Calculated properties

Crystal & Symmetry & Case & experiment & Theory & Remark & Result \\
\hline
gamma-silicon nitride & - & - & band gap 5.05 eV (γ, spinel, direct) & DFT (PBE) & - & theoretical minimum vertical band gap 3.272 eV \\
ZrNb & P2₁/m, no. 11 & - & - & PET-OMat-S (machine-learned potential) & - & average volume per atom 20.5 Å3/atom \\
CdZnSnO₄ & Imma, no. 74 & uniaxial [100] strain of -3% & - & MACE-MPA-0 (machine-learned potential) & - & strain energy 4.048 meV per atom; σ (uniaxial, tension positive) -3.246 GPa \\
IrCo₂Si₆ & Immm, no. 71 & - & - & PET-OMat-S (machine-learned potential) & - & lowest zone-center optical phonon frequency (negative if imaginary) 109.0 1/cm \\
Ba₂HfPbO₆ & P4/mmm, no. 123 & - & - & AM05 & doubtful: the gap is so narrow that the bands may be inverted & directionally averaged hole effective mass (harmonic mean) 1.387 mₑ \\
nickel phosphorus trisulfide & C2/m, no. 12 & uniaxial [100] strain of +0.5% & NiPS3 (C2/m): a = 5.81 Å (on the paper's own axes) & PBE+D3(BJ) & - & unit-cell edge length a 5.777 Å; b 9.948 Å; cell parameter along the c axis 6.447 Å; mass density 3.488 g/cm^3; mean distance to the closest neighbouring atom 2.113 Å; minimum first-shell coordination distance d_min of S 2.039 Å \\
TiTaVSi6 & P2 & +3% uniaxial strain along [010] & - & vdW-DF-cx & - & DOS near E_F (about ±0.2 eV) 0.322 states/eV per atom \\
chalcopyrite CuGaTe2 & I-42d & - & formation enthalpy -168.2 kJ/mol & DFT (PBEsol) & - & formation energy -0.25 eV atom⁻¹ \\
InGa3Al2N6 & Cm & -2% biaxial strain in the (001) plane & - & optB88-vdW & - & theoretical VBM–CBM gap 1.74 eV \\
ZnSc₂O₄ & Fd3̄m, no. 227 & - & - & DFT (PBEsol) & - & theoretical minimum vertical band gap 3.056 eV \\
PbSi₆C & P1, no. 1 & - & - & DFT (PBEsol) & - & mass density 4.327 g/cm^3; mean distance to the closest neighbouring atom 2.164 Å; unit-cell edge length a 3.630 Å; b 6.403 Å; cell parameter along the c axis 6.758 Å; mean bond length between the Pb site and its 4 nearest neighbours 2.682 Å \\
Co2PdNi4 & R-3m & - & - & PET-OMat-S (machine-learned potential) & - & VRH shear modulus G 90.34 GPa; isotropic Young's modulus in the Voigt–Reuss–Hill (VRH) scheme 231.4 GPa; elastic constant C11 326.1 GPa; elastic constant C12 124.7 GPa; elastic constant C13 87.33 GPa; elastic constant C33 333.3 GPa \\